DFT results

Calculations on a 2D slab of lead(II) bromide (P-3m1) (2L) with PBE0@PBE yield a calculated bandgap of 4.21 eV. When bulk PbBr2 (Pnma) is measured, the band gap is 4.1 eV (8 K, two-photon excitation spectroscopy).
With GGA-PBE, we obtain for aluminum on the silicon site (site 1 of 2) in α-silicon nitride (1 out of 12) (remark: doubtful) a total magnetic moment per cell of 0.499 μ_B and a largest local magnetic moment (spin contribution) of 0.106 μ_B.
With PBE0@PBE, we obtain for the (10-10) surface of CsCdBr3 (P63/mmc) (13.2 Å film) a calculated minimum direct band gap of 4.946 eV. As measured, bulk CsCdBr3 (P63/mmc) has an optical gap of 4.1 eV (experimental value quoted from earlier work).
With r2SCAN+rVV10, we obtain for the (001) surface of IrPd2NiGe2 (P-4m2) (6.4 Å film) (remark: doubtful: it includes the strain energy of another functional's geometry) a surface energy γ of 1.62 J/m^2.
With r²SCAN, we obtain for Al10MoNb (R-3) a near-Fermi-level density of states (DOS, window half-width ≈ 0.4 eV) of 0.209 states/eV per atom.
With GGA-PBE, we obtain for germanium on the arsenic site (site 2 of 2) in Al3Ga3P4As2 (Pmm2) (1 out of 4) an a-axis lattice constant of 3.921 Å, a b lattice parameter of 3.923 Å, a c lattice constant of 17.03 Å, a mean dopant–neighbour distance over the 4 closest atoms of 2.481 Å and a relative variation of the volume per atom of 0.329 %.
With GGA-PBE, we obtain for Al3InAs2Sb2 (Pmm2) an a-axis lattice constant of 4.312 Å, a b lattice parameter of 8.588 Å, a c lattice constant of 6.083 Å, a density of 4.343 g cm⁻³, a mean distance to the closest neighbouring atom of 2.584 Å and an average distance between As and its 4 nearest neighbours of 2.576 Å.
With rev-vdW-DF2, we obtain for chlorine on the sulfur site (site 3 of 3) in WTaS3Te (P3m1) (8.33% Cl-doped) an a-axis lattice constant of 3.333 Å, a c lattice constant of 12.69 Å, a mean dopant–neighbour distance over the 3 closest atoms of 2.577 Å and a relative variation of the volume per atom of 0.271 %.
With r²SCAN, we obtain for Pb2Li6NaKO8 (P1) a density of 4.992 g cm⁻³, a mean distance to the closest neighbouring atom of 2.017 Å, an a-axis lattice constant of 5.840 Å, a b lattice parameter of 5.970 Å, a c lattice constant of 6.783 Å and a mean nearest-neighbor distance dNN(K) of 2.536 Å.
With GGA-PBEsol, we obtain for a (100)-oriented film of In4Ba (~7 Å thick) an a-axis lattice constant of 4.945 Å, a b lattice parameter of 12.01 Å, a mean distance to the closest neighbouring atom of 3.112 Å and a z_max − z_min of the atomic positions of 5.378 Å.
With LDA, we obtain for Hf2CN (P-3m1) a near-Fermi-level density of states (DOS, window half-width ≈ 0.4 eV) of 0.293 states/eV per atom.
Calculations on a NaSbTe2(11-20) slab (R-3m) (thickness t = 10.9 Å) with GGA-PBEsol yield a CBM depth below vacuum of 4.02 eV.
With GFN1-xTB (tight binding), we obtain for gamma-CuBr (F-43m) a cell volume per atom of 24.5 Å³/atom. Experimentally, it has a volume of 23.03 Å³/atom (diffraction).
Calculations on silver on the magnesium site (site 2 of 3) in Al2Mg3O6 (R3m) (1 out of 12) with GGA-PBE (remark: doubtful: it includes the strain energy of another functional's geometry) yield a substitution energy of 6.37 eV.
With GGA-PBE, we obtain for Fe6Mn (C2/m) a formation energy of 0.03 eV per atom.
Calculations on TiTaAl2 (C2/m) with LDA yield an a-axis lattice constant of 11.75 Å, a b lattice parameter of 3.929 Å and a c lattice constant of 8.999 Å.
With GGA-PBEsol, we obtain for carbon on the germanium site in zinc-blende SiGe (3.7% C-doped) an a-axis lattice constant of 5.512 Å, a mean dopant–neighbour distance over the 4 closest atoms of 2.033 Å and a relative variation of the volume per atom of -2.402 %.
With r²SCAN, we obtain for the (100) surface of AgCuAl (Imm2) (4.5 Å film) (remark: doubtful) a near-Fermi-level density of states (DOS, window half-width ≈ 0.2 eV) of 0.378 states/eV per atom.
With SCAN, we obtain for cadmium on the gallium site in CuPt-ordered AlGaAs2 (1 out of 7) (remark: doubtful: it includes the strain energy of another functional's geometry) a substitution energy of 1.30 eV.
Calculations on rhombohedral molybdenum disulphide with LDA yield a cell volume per atom of 16.8 Å³/atom. In experiments on it, the volume is 17.73 Å³/atom (diffraction).
With GGA-PBEsol, we obtain for lead on the gallium site (site 3 of 3) in Al3Ga3P2As4 (P3m1) (1 out of 9) an a-axis lattice constant of 3.996 Å, a c lattice constant of 19.49 Å, a mean dopant–neighbour distance over the 4 closest atoms of 2.712 Å and a relative variation of the volume per atom of 2.386 %.
With PET-OMat-S (machine-learned potential), we obtain for the neutral arsenic vacancy (site 1 of 3) in GaAl5NP2As3 (Cm) (36-atom host supercell, chemical potentials taken from the elemental phases) a defect formation energy of 2.49 eV.
Calculations on a NbTaAsP(010) slab (Imm2) (thickness t = 6.8 Å) with rev-vdW-DF2 yield a calculated bandgap of 0.00 eV.
Calculations on Al2Ga2Sr (C2/m) with GGA-PBE yield a calculated bandgap of 0.00 eV.